First-principles data

Task: estimate the r2SCAN result for Li2BaAs2 (I4/mmm).
Answer: V/N 22.3 Å3/atom

Task: estimate the HSE06 result for Ag2Se3Sn (Cmc2_1).
Answer: V/N 28.2 Å3/atom

Q: What does PBEsol give for GeSiO4 (P-421m)?
A: The V/N is 8.6 Å3/atom.

Q: What does HSE06 give for GaS4Se2Ta4Te2 (Imm2)?
A: The V/N is 22.8 Å3/atom.

Task: estimate the PBEsol result for CN2Zr4 (Imma).
Answer: V/N 13.9 Å3/atom

Task: estimate the MACE-MPA-0 (machine-learned potential) result for AlGa3P3Sb (R3m).
Answer: V/N 22.8 Å3/atom

Task: estimate the PET-OMat-S (machine-learned potential) result for AgAl3Cu2 (P4/mmm).
Answer: V/N 14.5 Å3/atom

Task: estimate the MACE-MPA-0 (machine-learned potential) result for YZn9Zr2 (R-3m).
Answer: V/N 16.9 Å3/atom

Q: What does r2SCAN give for AlIn2Sb3 (Imm2)?
A: The V/N is 33.1 Å3/atom.

Q: What does rigid-ion Morse (force field) give for Ba2O8Sr4Ti (I4/mmm)?
A: The V/N is 18.4 Å3/atom.

Task: estimate the r2SCAN+D3(BJ) result for ordered InSe1.25S0.75 (Cm).
Answer: V/N 24.8 Å3/atom

Q: What does r2SCAN give for Ir3Nb (P6_3/mmc)?
A: The V/N is 14.8 Å3/atom.
Experiment gives Ir3Nb (Pm-3m) a volume of 14.72 Å³/atom (diffraction).